AlGa<sub>24</sub>In<sub>7</sub>O<sub>48</sub> (space group Cm, #8) by B3LYP => total magnetic moment per atom 0.0 μ_B/atom
Mo<sub>2</sub>Hg<sub>3</sub>O<sub>9</sub> (space group P2<sub>1</sub>/m, #11) by HSE => static ε<sub>r</sub> 7
GaCr<sub>2</sub>C MAX phase (space group P6<sub>3</sub>/mmc, #194), non-spin-polarized by r²SCAN => density ρ 7.08 g/cm^3, cohesive energy per atom 4.36 eV per atom, total density of states (TDOS) at E<sub>F</sub> 0.698 per eV per atom; vs measured: GaCr2C (P63/mmc): density 6.81 g/cm³ (theoretical density from lattice parameters)
rhombohedral AlBiO<sub>3</sub> (space group R3c, #161), O monovacancy by the study of a defect (r2SCAN, against HSE06's band edges) => O vacancy formation energy under O-poor conditions with the Fermi level at mid-gap 1.08 eV
BiGaO3 (space group Pcca), (010) surface by r²SCAN => specific surface energy 0.6 J m-2
stannite Ag2ZnSiSe4 (space group I-42m) by r2SCAN+rVV10 => shear modulus 16 GPa, elastic modulus (E) 45 GPa
Al<sub>2</sub>MgSc (space group P4/mmm, #123), interstitial B by r²SCAN => binding energy E<sub>b</sub> of one inserted B atom -0.91 eV, lattice volume expansion due to a single boron interstitial 9.7 Å^3, net cell magnetic moment change ΔM for one added B atom 0.00 μ_B
Bi3AsTe6 (space group R3m) by r2SCAN+rVV10 => computed bandgap energy 0.5 eV
Ni2BiS (space group Pmma), (001) surface, no spin by r²SCAN => specific surface energy 0.1 J m-2
PbSb2O6-type SrSb2O6 (space group P-31m) by G0W0 from r2SCAN, before the exciton => computed E<sub>g</sub> (G0W0, no excitonic correction) 5.78 eV
CrB-type YGe, dilute Ga impurity by r²SCAN => ΔH<sub>sol</sub>(Ga) -0.54 eV, enthalpy of solution of Ga at saturation 0.01 eV, volume change per Ga solute atom 1.8 Å^3
InSbSe (space group Pm, #6) by HSE => computed minimum direct band gap 1.66 eV
InSc<sub>3</sub>S (space group Pnma, #62), (301) face by r2SCAN+rVV10 => specific surface energy 1.3 J m-2
scheelite-type NbDyO<sub>4</sub> by r²SCAN (remark: 4f levels left out) => computed bandgap energy 4.4 eV; vs measured: NbDyO4 (monoclinic fergusonite, C2/c): band gap 4.9 eV (powder, 300 K, diffuse reflectance)
Rh<sub>3</sub>CeB<sub>2</sub> (space group P6/mmm, #191) by r²SCAN => shear modulus 106 GPa, elastic modulus (E) 274 GPa
Ti3Co2Ga3 (space group P4/mmm) by r²SCAN => heat of formation -0.4 eV per atom
CuO (space group P4<sub>2</sub>/mmc, #131) by r²SCAN => largest local moment 0.58 μ_B, magnetization 0.00 T, energetic preference for ferromagnetism over the lowest-lying alternative ordering -39 meV per magnetic atom; vs measured: CuO (monoclinic, C2/c): ordered moment 0.6 μB (for Cu)
PdIr<sub>3</sub>La<sub>6</sub> (space group Amm2, #38), (122) face by r²SCAN => specific surface energy 0.8 J m-2
HfF<sub>4</sub> (space group C2/c, #15) by r²SCAN => density ρ 7.02 g/cm^3, decomposition energy (negative if stable) 6 meV per atom, cohesive energy per atom 6.05 eV per atom; vs measured: density 7.1 g/cm³ (monoclinic, 298 K), cohesive energy 5.97 eV per atom (heats of formation)
PtCaSi (space group P2<sub>1</sub>3, #198), (201) face by r²SCAN => electron work function 3.8 eV
PdMgLiSb (space group F-43m, #216) by GGA-PBEsol => B<sub>0</sub> 80 GPa
Ba3SnN (space group P4/mmm), (112) surface by r²SCAN => specific surface energy 0.4 J m-2
Ni<sub>4</sub>ThB (space group P6/mmm, #191) by r²SCAN => heat of formation -0.5 eV per atom
SrGa2As2 (space group P2/m) by DD-r2SCANH with spin-orbit coupling => DD-r²SCANH direct–fundamental gap difference E<sub>g</sub>,dir − E<sub>g</sub> 0.00 eV